The (11-20) face of SnPbSeTe (R3m, no. 160) (8.7 Å film) was studied in DFT-PBE, where its calculated band-gap energy equals 0.77 eV.

Within PBE+D3(BJ), a 2D sheet of Al2SeS (R3m, no. 160) (1 layer) is found to have a calculated band-gap energy of 2.05 eV.

The (100) surface of In2SeS (Pmn21) (8.2 Å film) was studied in PBE0@PBE, where its calculated band-gap energy equals 2.83 eV.

Experiment gives bulk SiC (4H, P63mc) a band gap of 3.26 eV (300 K). Within HSE06@PBE, the (10-10) face of 4H-silicon carbide (8.0 Å film, hydrogen-capped) is found to have a calculated band-gap energy of 3.77 eV.

Within PBEsol+D3(BJ), the (11-20) surface of Cd4HgS5 (R3m) (4.1 Å film) is found to have a calculated band-gap energy of 2.15 eV.

The (001) face of Zn2Mg5O7 (C2/m, no. 12) (13.2 Å film) was studied in HSE06@PBE, where its calculated band-gap energy equals 3.70 eV.

Within DFT-HSE06, Al2BaTe4 (I422, no. 97) is found to have a calculated band-gap energy of 2.11 eV.

Within DFT (LDA), a sheet of GeSb2SeTe3 (R3m) (1 layer) is found to have a calculated band-gap energy of 0.51 eV.

As measured, bulk Ti (P63/mmc) has a band gap of 0 eV (a metal, no gap). The (110) face of titanium (Fm-3m, no. 225) (10.0 Å film) was studied in PW91, where its calculated band-gap energy equals 0.00 eV.

Experiment gives FeAl (Pm-3m) a band gap of 0 eV (metallic, no gap). FeAl (Pm-3m, no. 221) was studied in DFT (LDA), where its calculated band-gap energy equals 0.00 eV.

Experiment gives bulk TiSi (Pnma) a band gap of 0 eV (metallic, no gap). The (001) face of FeB-type titanium monosilicide (10.0 Å film) was studied in PBE+D2, where its calculated band-gap energy equals 0.00 eV.

Experiment gives bulk HgTe (phase not stated) a band gap of 0.0 eV (zero-gap material). The (10-10) surface of HgTe (P3221) (13.7 Å film) was studied in DFT-r2SCAN, where its calculated band-gap energy equals 0.96 eV.

When bulk FeAs2 (Pnnm) is measured, the band gap is 0.22 eV (298 K). The (100) face of iron diarsenide (Pnnm, no. 58) (10.5 Å film) was studied in DFT-r2SCAN, where its calculated band-gap energy equals 0.00 eV.

In the lab, GaTe (C2/m) shows a band gap of 1.67 eV (nanostructure, 4 layers, room-temperature photoluminescence peak). A 2D sheet of gallium(II) telluride (R3m, no. 160) (3 layers) was studied in DFT (LDA), where its calculated band-gap energy equals 0.55 eV.

The (010) face of MnP-type palladium monogermanide (5.3 Å film) was studied in DFT-PBEsol, where its calculated band-gap energy equals 0.00 eV.

Within DFT-PBE, the (010) face of Sn2Si3CGe4 (Imm2, no. 44) (6.0 Å film) is found to have a calculated band-gap energy of 0.00 eV.

A sheet of Sn3SSe5 was studied in DFT-PBEsol, where its calculated band-gap energy equals 0.83 eV.

HgCdSeTe (R3m, no. 160) was studied in revTPSS, where its calculated band-gap energy equals 0.00 eV.

Within vdW-DF-C09, WNb3Se4S4 (P1, no. 1) is found to have a calculated band-gap energy of 0.00 eV.

Measurements on bulk InP (cubic (-43m), F-43m) find a band gap of 1.35 eV. The (110) face of indium(III) phosphide (12.5 Å film) was studied in HSE06@PBE, where its calculated band-gap energy equals 1.77 eV.

Measurements on bulk Ge2SSe (alloy, Pnma) find a band gap of 1.38 eV (polarised absorption and photoreflectance). A 2D sheet of Ge2SSe (P21/m, no. 11) (2 layers) was studied in LAK, where its calculated band-gap energy equals 1.69 eV.

Measurements on Sb2Se1.5Te1.5 (alloy) find an optical gap of 0.09 eV (optical properties). Within SCAN, Sb4Se3Te3 (C2/m) is found to have a calculated band-gap energy of 0.00 eV.

Al4Ga3InO12 (R3, no. 146) was studied in HSE06@PBE, where its calculated band-gap energy equals 5.19 eV.

Within HSE03, Al4N3As (Amm2, no. 38) is found to have a calculated band-gap energy of 0.00 eV.

A 2D sheet of Sb4SSe2Te3 (Cm, no. 8) (2 layers) was studied in PBE+D3(BJ), where its calculated band-gap energy equals 0.35 eV.

Within DFT-PBEsol, the (111) face of antifluorite lithium sulphide (9.9 Å film) is found to have a calculated band-gap energy of 3.54 eV.

ZrHfSrBaO6 (Pmmm, no. 47) was studied in DFT-PBEsol, where its calculated band-gap energy equals 3.37 eV.

BaSeS (Cc) was studied in HSE06@PBE, where its calculated band-gap energy equals 1.99 eV.

Within DFT-PBE, the (100) face of γ''-NbNi3 (I4/mmm, no. 139) (3.6 Å film) is found to have a calculated band-gap energy of 0.00 eV.

In experiments on Ga0.75Al0.25As (alloy, F-43m), the band gap is 1.81 eV (film, 300 K, direct, reflectivity). Within DFT-PBE, the (010) face of AlGa3As4 (Cm, no. 8) (4.1 Å film) is found to have a calculated band-gap energy of 1.67 eV.

CrOsSb3As (Pm, no. 6) was studied in DFT-r2SCAN, where its calculated band-gap energy equals 0.00 eV.

Within r2SCAN+D3(BJ), calcium nitride hydride (P-3m1, no. 164) is found to have a calculated band-gap energy of 1.97 eV.